Task: estimate the r2SCAN meta-GGA result for NiAuC3N3 in C2/m.
Answer: cell volume per atom 15 Å³/atom

Q: What does r²SCAN+U give for FeMgF6 in Cmmm?
A: The magnetic moment per atom is 0.0 μ_B/atom.

Task: estimate the r2SCAN meta-GGA result for RbTeF5 in Cmcm.
Answer: formation energy per atom -2.6 eV/atom

Q: What does r²SCAN+U+rVV10 give for PbFeBr4 in C2/m?
A: The cell volume per atom is 30 Å³/atom.

Task: estimate the the RPA on formation and cohesion (on PBEsol's orbitals) result for SnKAs in P6_3mc.
Answer: E_coh (RPA) 2.72 eV/atom

Task: estimate the r2SCAN meta-GGA result for L10 ZnPt in P4/mmm.
Answer: shear elastic modulus 71.9 GPa and Young's modulus of elasticity 192 GPa

Q: What does HSE06 hybrid DFT give for Cs3P7 in P4_1?
A: The magnetic moment per atom is 0.0 μ_B/atom.

Q: What does r2SCAN meta-GGA give for Bi5Pb3Zr10 in P-62m?
A: The cell volume per atom is 24 Å³/atom.

Task: estimate the r2SCAN meta-GGA result for Sn4Pd3Co in Pm.
Answer: highest magnetic moment on any atom 1.20 Bohr magnetons, magnetisation μ0M 0.00 T, abs((N_↑ − N_↓)/(N_↑ + N_↓)) at EF 0.0 % and energy advantage of parallel spin alignment over the best alternative arrangement -39 meV per magnetic atom

Q: What does r²SCAN+rVV10 give for CaNi(CN)2 in P21/m?
A: The theoretical minimum direct energy gap is 0.58 eV.

Q: What does r2SCAN meta-GGA give for MoLi3O3F3 in R3?
A: The bulk modulus is 66 GPa.

Task: estimate the r²SCAN+U result for CrCl in Fm-3m.
Answer: formation energy per atom -0.5 eV/atom

Task: estimate the r2SCAN meta-GGA result for CoFeF7 in Imma.
Answer: highest magnetic moment on any atom 3.91 Bohr magnetons, magnetisation μ0M 0.00 T and energy advantage of parallel spin alignment over the best alternative arrangement -68 meV per magnetic atom

Task: estimate the r²SCAN+U result for Bi2AlCrO6 in Pc.
Answer: magnetic moment per atom 0.0 μ_B/atom

Task: estimate the r²SCAN+rVV10 result for rubidium bromide in P6_3/mmc.
Answer: magnetic moment per atom 0.0 μ_B/atom

Task: estimate the r2SCAN meta-GGA result for Fe8Rh3Al in P4mm.
Answer: cell volume per atom 13 Å³/atom

Task: estimate the DFT (PBEsol) result for potassium metagallate in P2_12_12_1.
Answer: cell volume per atom 15 Å³/atom
Experimentally, KGaO2 (Pbca) has a volume of 15.07 Å³/atom (diffraction).

Task: estimate the r²SCAN+U result for FeCuLa2O6 in P2_1/c.
Answer: highest magnetic moment on any atom 3.76 Bohr magnetons, magnetisation μ0M 0.30 T and energy advantage of parallel spin alignment over the best alternative arrangement 120 meV per magnetic atom

Q: What does PBEsol+DMFT at 600 K with a fixed double counting, paramagnetic give for BeMnZr in Cmcm (double counting: fixed, kelvin: 600)?
A: The paramagnetic DMFT band gap is 0.0 eV, the DFT+DMFT mass enhancement factor is 1.7, the γ_DMFT per f.u. is 14.9 mJ/(mol K²), the largest long-lived local moment of the paramagnet along a single axis from dynamical mean-field theory is 1.1 Bohr magnetons and the largest unscreened (instantaneous) local moment along one axis within DMFT is 2.36 Bohr magnetons.

Task: estimate the r2SCAN meta-GGA result for ReTiBa2O6 in R-3m.
Answer: magnetic moment per atom 0.0 μ_B/atom

Q: What does r2SCAN meta-GGA give for AlPtRuSc in F-43m?
A: The magnetic moment per atom is 0.0 μ_B/atom.

Task: estimate the HSE06, on r²SCAN's cells result for scheelite-type silver pertechnetate in I4_1/a.
Answer: dE_g/d(ln V) (HSE06) 5.77 eV and HSE06 gap pressure coefficient ∂Eg/∂p -114.3 meV per GPa

Q: What does r²SCANh give for Pb2LaCl2F5 in Imm2?
A: The theoretical VBM–CBM gap is 5.1 eV.

Task: estimate the r2SCAN meta-GGA result for TiCaBaGeO6 in R3m.
Answer: density 5.62 g/cm3, energy above the convex hull of competing phases 83 meV/atom and cohesion energy 5.86 eV/atom